HfMo3C2N2 in C2/m, monoclinic by HISS -> volume 10.5 Å³ per atom
γ-Ge3N4 in Fd-3m, -2.4% biaxial strain in the (110) plane by HSE06 -> volume 9.4 Å³ per atom
CTe2 in P4_2/mnm, tetragonal, at 3 GPa by vdW-DF2 -> volume 32.3 Å³ per atom
Au4ZrS4 in I-42m, tetragonal by r²SCAN -> volume 22.6 Å³ per atom
Ba2ZnTeO6 in R-3m by PBEsol -> volume 14.0 Å³ per atom
Ag2NiGeSe4 in Pmn2_1, orthorhombic by HISS (remark: doubtful: it relaxed to a cell whose proportions differ from the given one's by over 8%) -> volume 23.8 Å³ per atom
Nb2Mo5 in I4/mmm, tetragonal by HSE06 -> volume 16.0 Å³ per atom
AlIn2Se3 in P1, triclinic by rev-vdW-DF2 -> volume 28.2 Å³ per atom
VCrPt6 in P4/mmm, tetragonal by PBEsol -> volume 14.4 Å³ per atom
BaTiO3 in P6_3/mmc, hexagonal by OFR2 -> volume 14.3 Å³ per atom [experiment: BaTiO3 (R3m): volume = 12.84 Å³/atom (diffraction)]
CdZnTe2 in P-4m2, +1% uniaxial strain along [110] by PET-OMAD-S (machine-learned potential) -> volume 31.1 Å³ per atom
In4Ga2Se5S in P3m1, +1.2% uniaxial strain along [1-100] by rev-vdW-DF2 -> volume 27.8 Å³ per atom
V5CoSi2 in P-4m2, tetragonal by PET-OMat-S (machine-learned potential) -> volume 12.6 Å³ per atom
ScPb2TaO6 in P4/mmm, tetragonal, at 16 GPa by PBEsol -> volume 12.3 Å³ per atom
InNbO4 in P21212 by SevenNet-0 (machine-learned potential) -> volume 12.7 Å³ per atom [experiment: InNbO4 (P2/c): volume = 11.96 Å³/atom (diffraction)]
CH7Ga3O in P-1, triclinic by r2SCAN+D3(BJ) -> volume 14.7 Å³ per atom